WMoSSe3 (P3m1), +1.6% uniaxial strain along [11-20], other dimensions held
functional: GFN1-xTB (tight binding)
E$_{strain}$: 2.305 meV/atom
uniaxial tensile stress (negative in compression): 2.403 GPa

trigonal ordered InSb$_{0.5}$As$_{0.5}$ (P3m1)
functional: PET-MAD-S 1.6 (machine-learned potential)
V/N: 31.6 A^3/atom

fluorite-type NiSi$_2$
functional: PBE
electronic density of states near the Fermi level (within about 0.2 eV): 0.304 states/eV per atom
⟨v$_F$⟩: 6.822 10⁵ m/s
G$_{Hill}$: 47.33 GPa
Hill Young's modulus E$_H$: 128.0 GPa
elastic tensor component C$_{11}$: 181.0 GPa
elastic tensor component C$_{12}$: 126.8 GPa

In5BN6 (P3m1)
functional: PET-OMAD-S (machine-learned potential)
formation energy per atom: 0.10 eV atom⁻¹

W3ReO12 (Cm), at 5 GPa
functional: SCAN
V/N: 13.4 A^3/atom

Co3Pd2Ni2 (R3m)
functional: rVV10
electronic density of states near the Fermi level (within about 0.2 eV): 1.321 states/eV per atom
spin polarization near the Fermi level: -72.40 %
max. atomic spin moment m$_s$: 1.798 Bohr magnetons

orthorhombic ordered Ge$_{1.5}$Si$_{1.5}$N$_4$ (Imm2), uniaxial [100] strain of +1.5%
functional: PET-OMAD-S (machine-learned potential)
E$_{strain}$: 3.218 meV/atom
uniaxial tensile stress (negative in compression): 7.618 GPa

orthorhombic CuSeO$_4$ (Cmcm)
functional: PBE+U
max. atomic spin moment m$_s$: 0.726 Bohr magnetons
observed: CuSeO4 (Pnma): ordered moment 0.9 μB (for Cu, give or take 0.1, at 7.2 K, by neutron diffraction, on a powder)

tetragonal ordered Zr$_{0.5}$Ti$_{0.5}$O$_2$ (I$\bar{4}$m2)
functional: PBE
hole effective mass (harmonic mean over directions): 2.898 m_e

L12 PdFe3 (Pm-3m)
functional: MACE-MPA-0 (machine-learned potential)
formation energy per atom: 0.06 eV atom⁻¹

trigonal Zn$_3$Mg$_3$S$_5$Se (P3m1), uniaxial [11$\bar{2}$0] strain of -0.75%
functional: r²SCAN
electron band mass: 0.23 m_e

CdHg2Te3 (C2)
functional: HSE06@PBE
theoretical energy gap: 0.85 eV